DFT results

- monoclinic Ag2CO3: DD-RSH-CAM calculated widest gap near the Fermi level 3.201 eV, calculated gap between filled and empty levels 3.201 eV; vs lab value: band gap = 2.36 eV (monoclinic, powder, UV-vis diffuse reflectance)
- monoclinic LaAuS2 [#7]: HSE06 calculated widest gap near the Fermi level 2.625 eV, calculated gap between filled and empty levels 2.625 eV
- monoclinic InAlI4 [#11], I_i^0 defect, 24-atom cell: r2SCAN calculated widest gap near the Fermi level 1.872 eV, calculated gap between filled and empty levels 0.427 eV
- Ga3Al5P2As6 [R3m]: HISS calculated widest gap near the Fermi level 2.042 eV, calculated gap between filled and empty levels 2.042 eV
- WMo2S5Te [P3m1], neutral W-on-Mo antisite (next to 3 S and 3 Te), 36-atom cell: HSE06 calculated widest gap near the Fermi level 0.280 eV, calculated gap between filled and empty levels 0.280 eV
- thortveitite-type In2Ge2O7, Cu_In defect, 1 in 6: CAM-B3LYP calculated widest gap near the Fermi level 5.619 eV, calculated gap between filled and empty levels 5.619 eV, net spin moment of the cell 2 μB, largest spin moment on one atom 1.162 μB; vs lab value: undoped In2Ge2O7 (C2/m): band gap = 4.43 eV
- Bi2Sb2Se3Te3, As_Se defect (3-fold site) in a sheet, 1 in 6: HSE06 calculated widest gap near the Fermi level 0.761 eV, calculated gap between filled and empty levels 0.000 eV
- tetragonal Rb2Cu2TiS4 [#132]: r²SCANh calculated widest gap near the Fermi level 2.493 eV, calculated gap between filled and empty levels 2.493 eV; vs lab value: optical gap = 2.19 eV (at an unstated temperature, from optical measurements)
- α-NiMoO4 [C2/m], Zn substituting for Ni (site 2 of 2), 1 in 4: PBEsol calculated widest gap near the Fermi level 1.031 eV, calculated gap between filled and empty levels 1.031 eV; vs lab value: undoped NiMoO4 (C2/m): optical gap = 2.81 eV (powder, UV-Vis diffuse reflectance)
- monoclinic CdZn5Se4Te2 [#8], Hg_Zn defect (site 5 of 5), 1 in 15: evGW0@r²SCAN calculated widest gap near the Fermi level 1.618 eV, calculated gap between filled and empty levels 1.618 eV
- tetragonal CsBC4N4 [#88], V_Cs^0 defect, 40-atom cell: TM calculated widest gap near the Fermi level 6.274 eV, calculated gap between filled and empty levels 0.000 eV
- chalcopyrite CuAlSe2 [#122], Sb_Se defect, 1 in 16: HSE06 calculated widest gap near the Fermi level 1.561 eV, calculated gap between filled and empty levels 0.000 eV; vs lab value: undoped CuAlSe2 (chalcopyrite, I-42d): band gap = 2.71 eV
- Hg3STe2 [Cm]: PBE0 calculated widest gap near the Fermi level 0.733 eV, calculated gap between filled and empty levels 0.733 eV
- CaTiO3 [Imma], N substituting for O (4-fold site), 1 in 24: HSE06 (remark: doubtful) calculated widest gap near the Fermi level 1.975 eV; vs lab value: undoped CaTiO3 (perovskite, Pnma): band gap = 3.49 eV (commercial sample)
- cubic AlSb [#216], Cr_Al defect, 1 in 16: HSE06 (remark: doubtful: the step to a band edge, which was taken from another method's bands, may not hold here) calculated widest gap near the Fermi level 0.773 eV; vs lab value: undoped AlSb (sphalerite, F-43m): band gap = 1.58 eV (300 K, indirect)
- wurtzite CdSe, Mn_Cd defect, 1 in 18: r²SCAN+rVV10 calculated widest gap near the Fermi level 0.997 eV, calculated gap between filled and empty levels 0.997 eV; vs lab value: undoped CdSe (P63mc): band gap = 1.7 eV (bulk)